First-principles data

We ran optB88-vdW on W2Mo2Te3SSe4 (Pm, monoclinic) (remark: doubtful: it includes the strain energy of another functional's geometry) and found that its energy of formation is -0.43 eV per atom. When ordered Si0.25Ge0.75O2 (P3m1, trigonal) is calculated with PBEsol+D3(BJ) (remark: doubtful: it includes the strain energy of another functional's geometry), the energy of formation is -1.59 eV per atom. When LaGa6 intermetallic (P4/nbm, tetragonal) is calculated with PBEsol, the energy of formation is -0.40 eV per atom. When NiCu3 intermetallic (Pmmm, orthorhombic) is calculated with PBEsol, the energy of formation is 0.01 eV per atom. We ran LAK on Sb2Sn2O7 (Fd-3m, cubic) (remark: doubtful: it includes the strain energy of another functional's geometry) and found that its energy of formation is -1.59 eV per atom. Experiment gives CaBr2 (Pnnm) a formation enthalpy of -162.2 kcal/mol, or -2.3446 eV/atom (298 K). When CaCl2-type calcium bromide is calculated with PBEsol, the energy of formation is -2.18 eV per atom. We ran PBE+D3 on Cd6TeS3Se2 (Cm, monoclinic) (remark: doubtful: it includes the strain energy of another functional's geometry) and found that its energy of formation is -0.61 eV per atom. We ran PBE on Cs3KPt2C4 (P3m1) and found that its energy of formation is -0.12 eV per atom. Experiment gives PtGe (Pnma) a formation enthalpy of -90.79 kJ/mol (direct synthesis calorimetry). When MnP-type PtGe (Pnma) is calculated with PBEsol, the energy of formation is -0.51 eV per atom. When TaNbMo2As8 (P1) is calculated with PET-OMAD-S (machine-learned potential), the energy of formation is -0.43 eV per atom. We ran r²SCAN+rVV10 on Sn3PbTe4 (Pm-3m) and found that its energy of formation is -0.33 eV per atom. We ran optB88-vdW on Nb2CN (Amm2) (remark: doubtful: it includes the strain energy of another functional's geometry) and found that its energy of formation is -0.85 eV per atom. In the lab, Ti2Ag (I4/mmm) shows a formation enthalpy of -6.901 kJ/mol (powder, direct synthesis calorimetry). When Ti2Ag intermetallic (I4/mmm, tetragonal) is calculated with r²SCAN, the energy of formation is -0.05 eV per atom. We ran PBE on hafnium tantalum niobium carbide (HfTaNbC3) (P3m1, trigonal) (remark: doubtful: it includes the strain energy of another functional's geometry) and found that its energy of formation is -0.80 eV per atom. We ran PBE on cadmium indium gallium oxide (CdInGaO4) (Imma, orthorhombic) and found that its energy of formation is -1.53 eV per atom. We ran r²SCAN+rVV10 on Li8SeS3O16 (P1) (remark: doubtful: it includes the strain energy of another functional's geometry) and found that its energy of formation is -2.01 eV per atom.